1. 2H-MoTe2 (space group P63/mmc), -2% biaxial strain in the (0001) plane: rev-vdW-DF2 calculated band gap 0.71 eV [measured: unstrained MoTe2 (2H, P63/mmc): band gap = 1.0 eV]
2. orthorhombic Ni-Co-In compound Ni₂CoIn₃ (space group Cmmm), constrained to the Ni₂AuIn₃ lattice: r2SCAN meta-GGA density of states within about 0.2 eV of the Fermi level 0.575 states/eV per atom, spin polarisation near the Fermi level -41.14 %, largest spin moment on one atom 1.878 μB, Drude plasma energy (mean over directions) 4.602 eV, resistivity times mean free path, ρλ (mean over directions) 14.45 10⁻¹⁶ Ω m²
3. hexagonal La-Pt-Ag compound LaPt₂Ag₃ (space group P6/mmm): HSE06 hybrid DFT volume 20.1 Å³/atom
4. tetragonal Mg-Au-Zn compound MgAuZn₂ (space group I4/mmm): r2SCAN meta-GGA lowest optical phonon at the zone centre (negative if imaginary) 106.4 cm⁻¹, resistivity from phonons at 300 K (in the basal plane) 5.803 μΩ cm, resistivity from phonons at 300 K (along c) 11.47 μΩ cm, electron-phonon coupling constant λ 0.275, electrons' mean free path at 300 K 20.06 nm
5. cubic Mo-W compound Mo₃W (space group Pm3̄n): r2SCAN meta-GGA density of states within about 0.2 eV of the Fermi level 0.468 states/eV per atom
6. cubic manganese iron germanide (Mn₂FeGe) (space group F4̄3m): rev-vdW-DF2+SOC (remark: doubtful) magnetic moment 0.51 μB/atom
7. SnSiO4 (space group I-4), -2.4% uniaxial strain along [100]: PET-OMat-S (machine-learned potential) volume 18.1 Å³/atom
8. hexagonal titanium sulfide (TiS₂) (space group P6₃mc), under biaxial strain of +0.8% in the (0001) plane: rev-vdW-DF2 (remark: doubtful: the gap is so narrow that the bands may be crossed or inverted) calculated band gap 0.09 eV [measured: TiS2 (P-3m1): band gap = 0.3 eV (give or take 0.1, an indirect gap, at an unstated temperature, by angle-resolved photoemission, on a nearly stoichiometric sample)]
9. Tl2VF6 (space group Fm-3m), -0.8% uniaxial strain along [111]: r2SCAN meta-GGA (remark: doubtful: the cells may be in different spin or electronic states, so their differences needn't come from the stated change) lowest optical phonon at the zone centre (negative if imaginary) -932.7 cm⁻¹
10. tetragonal magnesium tantalum oxide (MgTa₂O₆) (space group P4₂/mnm), uniaxial strain ε = -1.6% along [110]: DD-RSH-CAM calculated band gap 5.56 eV [measured: unstrained MgTa2O6 (P42/mnm): band gap = 4.28 eV (absorption edge in optical transmission)]
11. orthorhombic Cu-Au compound CuAu (space group Pmma): r2SCAN meta-GGA calculated band gap 0.00 eV
12. orthorhombic magnesium titanium nitride (MgTiN₂) (space group Pnma): PET-OMat-S (machine-learned potential) mean lattice thermal conductivity at 300 K 17.25 W/(m K), mean lattice thermal conductivity at 300 K with a single isotope of each element 17.52 W/(m K)